LaAgCu (C2/m) / DFT (PBEsol) (remark: without LO-TO splitting) / highest optical phonon frequency at Γ 182 cm^-1
Mg2Sc3Cu (P4/mmm), (110) facet, t_film = 6.9 Å / HSE06 hybrid DFT / work function φ 3.28 eV
CaMg5Ag2 (Immm), (100) facet, t_film = 7.2 Å / AM05 / work function φ 2.72 eV
Hf3P (Cmcm), (010) surface, 5.1 Å film / HSE06 hybrid DFT (remark: doubtful: it includes the strain energy of another functional's geometry) / surface formation energy 2.02 J m⁻²
La2CrGa6 (Fm-3m), neutral gallium antisite on the chromium site (Ga_Cr), 36-atom supercell / DFT (PBEsol) (remark: not the ground state) / average DOS within approximately ±0.4 eV of the Fermi level 0.432 states/eV per atom / spin polarization around the Fermi energy 13.64 % / highest spin magnetic moment among all atomic sites 1.850 μB
YNi4Cd (F-43m) / r2SCAN meta-GGA / a-axis length 6.974 Å / theoretical density 8.540 g/cm3 / mean nearest-neighbour (NN) spacing 2.593 Å / mean Y–neighbor distance (16 nearest neighbors) 2.925 Å [measured: a = 7.031 Å (single crystal, 295 K, powder XRD with Si standard)]
TiCrC (R3m) / BLYP / average DOS within approximately ±0.4 eV of the Fermi level 0.881 states/eV per atom
SbS (P-3m1), neutral antimony antisite on the sulfur site (Sb_S) (site 3 of 3), 36-atom supercell / r2SCAN+D3(BJ) / mean radial shift ⟨Δr⟩ of the defect's first neighbours (negative if inward) 0.064 Å / maximum host-atom displacement 0.237 Å